First-principles data

| crystal | symmetry | system | theory | theoretical band gap [eV] | expt. |
|---|---|---|---|---|---|
| LiAlSe2 (010) | Pna21 | 12.4 Å thick film | HSEsol | 3.91 | bulk LiAlSe2 (Pna21): band gap = 3.6 eV (powder, optical band gap) |
| AlScGe | - | thin (100)-oriented layer, ≈8-Å-thick layer with the outermost Al substituted by Tl, indices in the ordered crystal's lattice basis | LDA | 0.00 | - |
| MnFe2Ni | P3m1 | (11-20) surface, 6.1 Å film | HSE12s | 0.00 | - |
| Ca2WO5 | C2 | - | LDA | 3.58 | - |
| trigonal Bi$_2$Zn$_2$Ca(10$\bar{1}$1) surface | P$\bar{3}$m1 | film thickness 3.5 Å | HSE06 | 0.96 | - |
| InAuLa | - | thin (001)-oriented layer, slab thickness of about 12 Å, surface indexed in the ordered cell | r²SCAN | 0.00 | - |
| rhombohedral ordered Hf$_{0.5}$Ti$_{0.5}$VN$_2$ | R3m | - | r²SCAN | 0.00 | - |
| Ti3Mo2C5 | C2/m | - | HSEsol | 0.00 | - |
| monoclinic ordered Sn$_{0.5}$Ge$_{0.5}$S$_{0.5}$Te$_{0.5}$ | Pm | 2D form, 1-layer slab | HSE06 | 0.72 | - |
| AcAt$_3$ | - | thin (0001)-oriented layer, thickness ~12 Å, I replacing the outermost At atoms | PBEsol | 2.34 | - |
| orthorhombic Ir$_2$CaB$_2$ | Fddd | - | r2SCAN+SOC | 0.00 | - |
| trigonal Cu$_2$SrSe$_2$(11$\bar{2}$0) surface | P$\bar{3}$m1 | film thickness 10.3 Å | WC | 0.67 | - |
| rhombohedral InSc$_3$Si$_4$O$_{14}$ | R$\bar{3}$m | - | DD-RSH-CAM | 6.30 | - |
| KScTi2O6 | C2/c | - | HISS | 5.86 | - |
| tetragonal ordered Ta$_{0.1}$Nb$_{0.9}$(101) surface | P4/mmm | film thickness 9.6 Å | r²SCAN | 0.00 | - |
| monoclinic PtSn$_2$S$_5$Se | Cm | 2D form, 2 ML | vdW-DF-C09 | 1.31 | - |
| orthorhombic Rh$_4$Ir$_5$(001) surface | Immm | film thickness 11.4 Å | HSE06 | 0.00 | - |
| PbLiCsSe$_2$ | - | thin (001)-oriented layer, ≈10-Å-thick layer with the outermost Cs substituted by Tl, indices in the ordered crystal's lattice basis | HSE06 | 1.58 | - |
| triclinic ordered MoS$_{1.5}$Te$_{0.25}$Se$_{0.25}$ | P1 | - | optB88-vdW | 0.89 | - |
| hexagonal Sn$_3$Rh$_2$(11$\bar{2}$0) surface | P6$_3$/mmc | film thickness 6.3 Å | r²SCAN | 0.00 | - |
| K2TiBr4I2 | C2/m, no. 12 | - | HSE06 | 2.44 | - |
| Nb4InC2Se | P-6m2 | (11-20) surface, 6.5 Å film | HSE06 | 0.00 | - |
| vacancy-ordered double perovskite rubidium hexachlorohafnate(111) surface | Fm$\bar{3}$m | film thickness 17.5 Å | HSE06 | 5.61 | - |
| IrPTe | - | thin (100)-oriented layer, ≈10-Å-thick layer with the outermost Te substituted by Se, indices in the ordered crystal's lattice basis | optB86b-vdW | 0.00 | - |